Computed values

crystal  space group  case  method  remark  result  expt.
Mo3RuCN3  Pm  -  r2SCAN  -  cell volume per atom 10.2 A^3/atom  -
Mn₂FeSi  Pmmm  -  RPA@PBEsol  doubtful: it includes the strain energy of another functional's geometry  enthalpy of formation -0.20 eV per atom  -
ZrCo₃B  Pm3̄m  at the lattice parameters of ZrRh₃B  HSE06  -  calculated band gap 0.00 eV  -
Ga₂AlPSb₂  I4̄m2  -  r2SCAN  -  near-Fermi-level density of states (DOS, window half-width ≈ 0.2 eV) 0.358 states/eV per atom  -
TaAu  Cmme  pressurized to 20 GPa  r2SCAN  -  near-Fermi-level density of states (DOS, window half-width ≈ 0.2 eV) 0.598 states/eV per atom; mean magnitude of the group velocity on the Fermi surface 5.472 10⁵ m/s  -
BaSc₂O₂  I4/mmm  -  PBEsol  -  lowest optical phonon frequency at Γ (imaginary shown as negative) 44.53 1/cm  -
VFeF₆  R3̄  (0001) in-plane biaxial strain of -1%  PBEsol  -  out-of-plane strain ε⊥ for the (0001) orientation 0.259 %  -
rock salt titanium(IV) carbide  -  [111] axis strained by +2%, remaining dimensions unchanged  GFN1-xTB (tight binding)  without LO-TO splitting  highest optical phonon frequency at Γ 363 1/cm  -
FePtMnNi₅  P4/mmm  -  PBEsol  -  net magnetization 1.17 Bohr magnetons per atom  -
Sr₂CaBN₃  P4/mmm  -  rSCAN  -  calculated minimum direct band gap 1.237 eV  -
MgIn₂Se₃S  P1  -  HSE06  -  calculated band gap 2.40 eV  -
potassium hexafluorotantalate(V)  Fm3̄m  -  PBEsol+D3(BJ)-ATM  -  isotropic Poisson ratio (VRH) 0.351  -
Ti3Cu4  I4/mmm  +1% biaxial strain in the (001) plane  r2SCAN  -  cell volume per atom 13.8 A^3/atom  unstrained Ti3Cu4 (I4/mmm): volume = 13.86 Å³/atom (diffraction)
ordered Ta₀.₅Nb₀.₅Mo₄  Cmmm  -  PBEsol  -  near-Fermi-level density of states (DOS, window half-width ≈ 0.2 eV) 0.490 states/eV per atom  -
NbAl4  R-3m  -  MACE-MPA-0 (machine-learned potential)  -  B0 105 GPa  -
Cu₂HgPbS₄  I4̄2m  -  PET-MAD-S 1.6 (machine-learned potential)  -  Voigt–Reuss–Hill shear modulus 20.72 GPa; Young's modulus (Voigt–Reuss–Hill average) 56.17 GPa; elastic stiffness coefficient c11 79.82 GPa; elastic stiffness coefficient c12 56.26 GPa; elastic stiffness coefficient c13 57.47 GPa; elastic stiffness coefficient c33 82.43 GPa  -